crystal	space group	system	theory	remark	result	observed
tetragonal AgPt$_{2}$Se$_{4}$	I4$_{1}$/amd	$\mathrm{S_{Se}}$, 1 out of 16	SOGGA	-	N(E) within ~0.4 eV of E$_{F}$ 0.446 states/eV per atom	-
NiYSiN	-	film, in (100) orientation,, roughly 7 angstroms thick, using the ordered phase's crystallographic axes, outermost nickel atoms replaced by copper	DFT (PBEsol)	-	E$_{vac}$ − E$_{F}$ 3.76 eV	-
ScIrAu2	P4/mmm	neutral H interstitial, 32-atom cell	r2SCAN meta-GGA	-	N(E) within ~0.4 eV of E$_{F}$ 0.191 states/eV per atom	-
orthorhombic SnCu$_{2}$Tl$_{2}$Se$_{4}$	Fmm2	-	SevenNet-0 (machine-learned potential)	without LO-TO splitting	top zone-centre optical mode 203 cm-1	-
monoclinic Nb$_{2}$FeO$_{6}$	C2/m	(010) surface plane, d$_{slab}$ = 7.5 Å	r²SCAN+rVV10	-	E$_{vac}$ − E$_{CBM}$ 3.23 eV	-
tetragonal InPdZr$_{6}$	I4/mmm	(100) surface plane, d$_{slab}$ = 11.0 Å	WC	doubtful: it includes the strain energy of another functional's geometry	γ$_{surf}$ 1.79 J m-2	-
CsZn4PAs2	P4/mmm	-	N12	-	N(E) within ~0.4 eV of E$_{F}$ 0.092 states/eV per atom	-
monoclinic In$_{2}$Ag$_{3}$Ca$_{2}$	C2/m	-	r2SCAN meta-GGA	-	formation energy from the elements -0.34 eV/atom	-
rhombohedral AuSr$_{2}$N	R-3m	(11-20) surface plane, d$_{slab}$ = 5.7 Å	DFT (PBEsol)	-	γ$_{surf}$ 0.82 J m-2	-
orthorhombic GaNi$_{2}$Ca$_{2}$C	Immm	(100) surface plane, d$_{slab}$ = 4.0 Å	HSE06 hybrid DFT	-	E$_{vac}$ − E$_{F}$ 3.45 eV	-
trigonal Fe$_{2}$TiSr$_{3}$O$_{9}$	P-3m1	$\mathrm{Vac_{Sr}}^{0}$ (site 1 of 2), 45 atoms per supercell	PBEsol+DMFT	-	maximum long-time d-shell magnetic moment in the paramagnetic phase 3.512 μB; maximum equal-time d-shell moment 3.705 μB	-
orthorhombic SnSr$_{2}$O$_{4}$	Cmce	$\mathrm{H_{O}}$ (4-fold site), 1 out of 16	r2SCAN meta-GGA	-	calculated largest energy gap near the Fermi level 3.303 eV; calculated highest occupied to lowest unoccupied eigenvalue gap 0.000 eV	undoped SnSr2O4 (Cmce): optical gap 4.6 eV (roughly, at an unstated temperature, by optical absorption)
GaAl2BN4	I-4	Ge substituting for Ga, 1 in 5	r2SCAN meta-GGA	doubtful: the moment doesn't fit the electron count, so bands are partly filled on this k-mesh	net spin magnetization integrated over the cell 0.559 μB; largest atomic spin magnetic moment 0.007 μB	-
cubic W	Pm-3n	(110) surface plane, d$_{slab}$ = 8.0 Å	DFT (PBEsol)	-	N(E) within ~0.2 eV of E$_{F}$ 1.054 states/eV per atom	-
orthorhombic PtCaAs	Pmc2$_{1}$	(110) surface plane, d$_{slab}$ = 7.8 Å	r²SCAN+rVV10+SOC	doubtful: it includes the strain energy of another functional's geometry	γ$_{surf}$ 1.36 J m-2	-
trigonal Ga$_{2}$V$_{3}$TaC$_{2}$	P3m1	$\mathrm{Fe_{V}}$ (site 1 of 3), 8.33% Fe doping	DFT (PBEsol)	-	N(E) within ~0.4 eV of E$_{F}$ 0.573 states/eV per atom; spin polarization around the Fermi energy -0.86 %; largest atomic spin magnetic moment 1.132 μB	-
Ru7Rh5	P-6m2	Au substituting for Rh (next to 9 Rh and 3 Ru), 20% Au	DFT (PBEsol)	-	a 2.701 Å; c-axis length 26.00 Å; mean dopant-site bond length (CN = 12) 2.780 Å; change in average atomic volume 2.230 %	-
HfNi2Si3	C2/m	-	r²SCAN+rVV10	-	N(E) within ~0.4 eV of E$_{F}$ 0.330 states/eV per atom	-
rhombohedral Cd$_{4}$MgS$_{2}$Te$_{3}$	R3m	-	DFT (PBEsol)	-	formation energy from the elements -0.54 eV/atom	-
Cr6GaAs	Pm-3	Hg substituting for Ga, 1 in 4	r2SCAN meta-GGA	-	substitution energy 3.06 eV	-
tetragonal W$_{2}$NbTa	P4mm	-	WC	doubtful: it includes the strain energy of another functional's geometry	mixing enthalpy with respect to P4/nmm NbW and P4/nmm TaW -1.167 meV per atom	-
trigonal HgMgTe$_{2}$	P3m1	(11-20) surface plane, d$_{slab}$ = 6.9 Å	HSE06 hybrid DFT	-	ionization potential 5.88 eV	-
orthorhombic CrAs$_{2}$	Cmc2$_{1}$	(100) surface plane, d$_{slab}$ = 9.1 Å	r2SCAN meta-GGA	-	calculated bandgap 0.00 eV	-
Ag3Zn3Ga2	C2/m	(010) surface, 6.8 Å film	HSE06 hybrid DFT	doubtful: it includes the strain energy of another functional's geometry	γ$_{surf}$ 0.80 J m-2	-
tetragonal Nb$_{5}$Ba$_{2}$O$_{9}$	P4/mmm	$\mathrm{Cl_{O}}$ (site 1 of 4), 1 out of 18	HSE06 hybrid DFT	-	N(E) within ~0.4 eV of E$_{F}$ 0.130 states/eV per atom	-
Ta5Ru	C2/m	(100) surface, 19.4 Å film	r2SCAN meta-GGA	-	N(E) within ~0.2 eV of E$_{F}$ 0.805 states/eV per atom	-
Mg2Zn2Se3Te	Cm	neutral Mg vacancy (site 1 of 2), 32-atom cell	r²SCAN+D4	doubtful: the moment doesn't fit the electron count, so bands are partly filled on this k-mesh	net spin magnetization integrated over the cell 1.493 μB; largest atomic spin magnetic moment 0.421 μB	-
MgLaZnIn2	I-4m2	(100) surface, 6.7 Å film	DFT (PBEsol)	-	E$_{vac}$ − E$_{F}$ 3.68 eV	-
tetragonal MgC$_{2}$	P4$_{2}$/mnm	$\mathrm{S_{Mg}}$, 1 out of 16	HSE06 hybrid DFT	-	a 3.942 Å; c-axis length 4.900 Å; mean dopant-site bond length (CN = 2) 2.066 Å; change in average atomic volume -0.288 %	-
rhombohedral Sn$_{3}$Ge$_{4}$	R-3m	$\mathrm{Al_{Ge}}$ (site 2 of 4), 1 out of 24	DFT (PBEsol)	doubtful: it relaxed to a cell whose proportions differ from the given one's by over 8%	N(E) within ~0.4 eV of E$_{F}$ 0.132 states/eV per atom	-
orthorhombic ZnMgSe$_{2}$	Pmc2$_{1}$	-	HSE06 hybrid DFT	-	a 4.118 Å; cell parameter along the b axis 7.160 Å; c-axis length 6.724 Å; ρ 4.148 g cm⁻³; mean nearest-neighbour distance 2.496 Å; closest atom–atom distance 2.467 Å	-
rhombohedral Bi$_{6}$AuPd	R-3	-	r²SCAN+SOC	-	N(E) within ~0.4 eV of E$_{F}$ 0.520 states/eV per atom	-